First-principles data

Crystal	Space group	Method	Result	expt.
Sr2Cu3Al6	P-62m	r2SCAN	bandwidth of hyperbolic dispersion 0.00 eV; average interband ε₂ between 800 and 2500 nm 53	-
NbOIBrCl	C2, monoclinic	r²SCAN+rVV10	electron density-of-states effective mass 7.9 mₑ; effective density of states for electrons at room temperature 5.6e+20 cm^-3; energy difference between the first and second conduction bands 0.03 eV; effective mass (holes) 3.0 mₑ; density-of-states mass m<sub>d</sub>* for holes 6.0 mₑ; effective density of states in the valence band at room temperature 3.7e+20 cm^-3	-
Rb3SF	P4/mbm	r²SCAN+rVV10	in-plane electron effective mass m*<sub>ab</sub> 0.34 mₑ; electron effective mass along the c axis 0.33 mₑ	-
Nb<sub>2</sub>W<sub>3</sub>Mo	Imma, orthorhombic	r2SCAN	CIE 1976 lightness 80; CIELAB a* 3; CIELAB b* 1; chroma in the CIE L*a*b* colour space 3	-
ZnP	Pbca, orthorhombic	r²SCAN + SOC	energy separation of the spin-split valence bands 0.00 meV; spin-splitting parameter α of the valence band 0.00 eV Å; conduction-band spin splitting 0.00 meV; spin-splitting coefficient α<sub>CB</sub> 0.00 eV Å	-
Tl<sub>3</sub>RuBr<sub>7</sub>	P1, triclinic	r²SCAN+rVV10	absolute local spin moment on Ru including SOC 1.26 μ_B	-
RbCaFe<sub>2</sub>I<sub>8</sub>	P1, triclinic	r²SCAN+U+rVV10	formation energy per atom -0.90 eV per atom	-
BaAlSi	P-6m2, hexagonal	r2SCAN	Ba 5p orbital occupancy per atom 6.0; occupied Ba 5p band centre relative to E<sub>F</sub> -13.75 eV; Al 3p orbital occupancy per atom 2.6; occupied Al 3p band centre relative to E<sub>F</sub> -2.99 eV; Si 3p orbital occupancy per atom 3.5; occupied Si 3p band centre relative to E<sub>F</sub> -2.66 eV	-
Ti3Mn2Si3	Cmcm	r2SCAN	shortest Mn–Si bond length 2.30 Å; shortest Ti–Si bond length 2.60 Å	-
Mg<sub>3</sub>Ni<sub>2</sub>AuIn<sub>3</sub>	P-62m, hexagonal	r2SCAN	Ni 3d orbital occupancy per atom 9.0; occupied Ni 3d band centre relative to E<sub>F</sub> -1.53 eV; Au 5d orbital occupancy per atom 9.7; occupied Au 5d band centre relative to E<sub>F</sub> -5.54 eV; In 5s orbital occupancy per atom 1.4; occupied In 5s band centre relative to E<sub>F</sub> -5.94 eV	-
LaZn<sub>3</sub>As<sub>3</sub>	P6<sub>3</sub>/m, hexagonal	r²SCAN+rVV10	volume 24.4 Å³/atom	LaZn3As3 (Pnma): volume 21.41 Å³/atom (296 K, diffraction)
Zn<sub>2</sub>Sn<sub>2</sub>Sb<sub>3</sub>As	C2, monoclinic	r²SCAN+rVV10	zz component of the Zn electric-field-gradient tensor in its principal axis system -1.18 ×10²¹ V/m²; (V<sub>xx</sub> − V<sub>yy</sub>)/V<sub>zz</sub> at the Zn site 0.32; magnitude of e²qQ/h at the Zn site 3.47 MHz; Zn NQR frequency ν<sub>NQR</sub> (highest line) 1.02 MHz; zz component of the Sn electric-field-gradient tensor in its principal axis system -2.17 ×10²¹ V/m²; (V<sub>xx</sub> − V<sub>yy</sub>)/V<sub>zz</sub> at the Sn site 0.93	-
LaBi2IO8	Cmmm	r2SCAN	formation energy per atom -1.42 eV per atom	-
CsCuBrCl	Cmcm	r²SCAN+rVV10	Cl 3p orbital occupancy per atom 5.7; barycentre of the filled part of the Cl 3p band referenced to the valence band edge E<sub>v</sub> -4.01 eV	-
Ca<sub>2</sub>Pd<sub>3</sub>AuAs<sub>4</sub>	P-4m2, tetragonal	r2SCAN	bare conduction-electron plasma energy E<sub>p</sub> 3.95 eV; minimum unscreened ħω_p over polarizations 3.01 eV; lowest-energy plasmon 14.77 eV; localized surface plasmon resonance quality factor −ε<sub>1</sub>/ε<sub>2</sub> at 633 nm 0.70; percentage of solar radiation absorbed by an opaque slab 41 %; luminous transmittance T<sub>lum</sub> for a 10 nm thin film 47 %	-
Ag<sub>4</sub>Au<sub>5</sub>	I4/mmm, tetragonal	r2SCAN	bare conduction-electron plasma energy E<sub>p</sub> 7.44 eV; minimum unscreened ħω_p over polarizations 7.36 eV; localized surface plasmon resonance quality factor −ε<sub>1</sub>/ε<sub>2</sub> at 633 nm 6.3; percentage of solar radiation absorbed by an opaque slab 17 %; luminous transmittance T<sub>lum</sub> for a 10 nm thin film 63 %; bandwidth of hyperbolic dispersion 0.00 eV	-
Rb2TiI2Cl4	I4/mmm	r²SCAN+rVV10	m* of holes parallel to the (001) plane 2.4 mₑ; hole effective mass along [001] 0.89 mₑ	-
InPO<sub>4</sub> (indium phosphate)	C222<sub>1</sub>, orthorhombic	r2SCAN	electron density-of-states effective mass 0.50 mₑ; effective density of states for electrons at room temperature 8.8e+18 cm^-3; energy difference between the first and second conduction bands 1.90 eV; effective mass (holes) 6.0 mₑ; density-of-states mass m<sub>d</sub>* for holes 8.5 mₑ; effective density of states in the valence band at room temperature 6.2e+20 cm^-3	-
SrGe<sub>2</sub>S<sub>5</sub>	Fd-3m, cubic	r²SCAN+rVV10	electron effective mass m* 1.10 mₑ	-
Pd6Ag5Au	C2/m	r2SCAN	Pd 4d orbital occupancy per atom 9.4; occupied Pd 4d band centre relative to E<sub>F</sub> -2.12 eV; Ag 4d orbital occupancy per atom 9.9; occupied Ag 4d band centre relative to E<sub>F</sub> -4.38 eV; Au 5d orbital occupancy per atom 9.8; occupied Au 5d band centre relative to E<sub>F</sub> -4.10 eV	-
Ag<sub>2</sub>InAl	C2/m, monoclinic	r2SCAN	volume-normalized absorption cross section of a small nanosphere in water (400–700 nm) 9.2 μm²/μm³; volume-normalized absorption cross section of a small nanosphere in water (700–1350 nm) 2.9 μm²/μm³	-
YRh3Si2	Imma	r2SCAN	second-order elastic constant C<sub>11</sub> 389 GPa; second-order elastic constant C<sub>12</sub> 112 GPa; second-order elastic constant C<sub>13</sub> 125 GPa; second-order elastic constant C<sub>22</sub> 327 GPa; second-order elastic constant C<sub>23</sub> 93.9 GPa; second-order elastic constant C<sub>33</sub> 322 GPa	-
FrCuMgSe<sub>2</sub>	Cmme, orthorhombic	HSE06	calculated smallest valence-to-conduction band separation at the same k-point 3.26 eV; calculated band-gap energy (incl. SOC) 3.24 eV; calculated E<sub>g</sub>^dir (with SOC) 3.24 eV	-
Y<sub>3</sub>Ag<sub>2</sub>Zn<sub>4</sub>	C2/m, monoclinic	r2SCAN	bare conduction-electron plasma energy E<sub>p</sub> 4.46 eV; minimum unscreened ħω_p over polarizations 4.25 eV; lowest-energy plasmon 12.43 eV; localized surface plasmon resonance quality factor −ε<sub>1</sub>/ε<sub>2</sub> at 633 nm 1.1; percentage of solar radiation absorbed by an opaque slab 32 %; luminous transmittance T<sub>lum</sub> for a 10 nm thin film 47 %	-